Computed values

When cubic VCoSi [F-43m] (+3% equibiaxial strain in (001), other strain components zero) is calculated with GW (G0W0@PBE), the calculated bandgap energy is 0.71 eV.
We ran HSE06@PBE on tetragonal MgZn2Te3 [P-4m2] (under +6.75% shear between [100] and [001]) and found that its calculated lowest direct bandgap is 2.167 eV.
We ran GGA-PBE on rhombohedral CrVCN [R3m] and found that its magnetic moment is 0.41 Bohr magnetons per atom.
When a two-dimensional (2D) nanosheet of GeBi2Te4 is calculated with GGA-PBEsol, the calculated lowest direct bandgap is 0.606 eV.
When hexagonal CsTaS3 [P6_3mc] (biaxially strained by +1% in the (0001) plane) is calculated with PET-OMat-S (machine-learned potential), the E_strained − E_unstrained is 0.519 meV/atom and the mean in-plane stress σ_∥ (positive = tensile) is 0.263 GPa.
We ran GGA-PBE on tetragonal Al3AsSb2 [P-4m2] (+1.5% [001] uniaxial strain) and found that its lattice parameter along the a axis is 4.273 angstrom, its unit cell dimension c is 18.44 angstrom, its ρ_calc is 3.939 g cm⁻³, its nearest-neighbor distance averaged over all atoms is 2.611 angstrom, its minimum first-shell distance around As is 2.546 angstrom and its first-shell As bond distance (max.) is 2.547 angstrom.
When rhombohedral MgNiO2 [R-3m] is calculated with GGA-PBEsol, the V/N is 9.1 A^3/atom.
When GaAlO3 [R3] (+3% biaxial strain in the (0001) plane) is calculated with PBE+D3, the m_h* (harmonic average over directions) is 1.553 m_e.
We ran GGA-PBEsol on monoclinic RhCoPt2 [C2/m] (-2% [001] uniaxial strain) and found that its first-shell Pt bond distance (max.) is 2.717 angstrom and its mean lateral strain ε_lat is 0.605 %.
When a two-dimensional (2D) nanosheet of manganese diiodide (uniaxially strained by +2% along a shortest lattice vector, transverse dimensions unchanged) is calculated with GGA-PBEsol, the nearest-neighbor distance averaged over all atoms is 2.860 angstrom, the geometric thickness (center to center of the outermost atoms) is 3.229 angstrom, the minimum first-shell distance around I is 2.860 angstrom and the first-shell I bond distance (max.) is 2.864 angstrom.
When tetragonal GeScGaS4 [I-4m2] is calculated with GGA-PBE, the electronic density of states near the Fermi level (within about 0.2 eV) is 0.184 states/eV per atom.
When hexagonal indium mononitride is calculated with rSCAN, the V/N is 15.6 A^3/atom. In experiments on it, the volume is 15.39 Å³/atom (diffraction).